compound; symmetry; theory; remark; result; lab value
O5 Sb1 Si1 Tl1; R-3; HSE06; -; theoretical direct gap E_g^dir 3.36 eV; -
Mg1 S3 Zn2; I-4m2; HSE06; -; theoretical direct gap E_g^dir 3.71 eV; -
Ba2 Er1 O6 Pa1; C2/m; HSE06; 4f levels left out; "theoretical direct gap E_g^dir 5.48 eV; theoretical band gap including spin-orbit coupling 5.10 eV"; -
CuCdBeGaTe4; I-4; HSE06; -; theoretical direct gap E_g^dir 1.91 eV; -
As2 Hf1 S2 Si2; P-3m1; HSE06; -; theoretical direct gap E_g^dir 1.53 eV; -
YNb3O6; P-62m; HSE06; -; "theoretical direct gap E_g^dir 2.24 eV; theoretical band gap including spin-orbit coupling 1.88 eV"; -
LuGeAsTe4; Pnma; HSE06; -; theoretical direct gap E_g^dir 0.63 eV; -
Be1 Cl6 Er1 Rb1; P3; HSE06; 4f levels left out; theoretical direct gap E_g^dir 6.28 eV; -
B2 Mo1 O6 Y1; R-3; HSE06; -; theoretical direct gap E_g^dir 3.95 eV; -
Ge1 Se1; P63mc; HSE06; -; "theoretical direct gap E_g^dir 2.82 eV; crystal density 3.58 g/cm3; energy relative to the most stable decomposition products 83 meV/atom"; "Ge1 Se1 (Pnma): smallest direct gap 1.15 eV (single crystal, room-temperature absorption); Ge1 Se1 (orthorhombic, Pnma): density 5.6 g/cm³ (298 K)"
Al2 C1 O1; I-42d; HSE06; -; "theoretical direct gap E_g^dir 3.26 eV; crystal density 3.06 g/cm3; energy relative to the most stable decomposition products 114 meV/atom"; Al2 C1 O1 (wurtzite type, P63mc): density 3.09 g/cm³ (X-ray density, x-ray diffraction)
Ba1 S4 Y2; Pnma; HSEsol; -; "theoretical direct gap E_g^dir 2.50 eV; theoretical band gap including spin-orbit coupling 2.49 eV; crystal density 4.22 g/cm3; energy relative to the most stable decomposition products -68 meV/atom"; density 4.03 g/cm³ (CaFe2O4 type, X-ray density)
Zn2Si5O12; P212121; HSE06; -; theoretical direct gap E_g^dir 5.84 eV; -
Ga1 O8 Sb1 Zr2; Immm; HSE06; -; theoretical direct gap E_g^dir 3.62 eV; -
chalcopyrite CuAlTe2; -; r2SCAN; -; theoretical direct gap E_g^dir 1.66 eV; band gap 2.06 eV (chalcopyrite, 300 K)
Hf1 O9 Ta2 Zr1; Pm; HSE06; -; "theoretical direct gap E_g^dir 5.01 eV; crystal density 7.09 g/cm3; energy relative to the most stable decomposition products 6 meV/atom"; -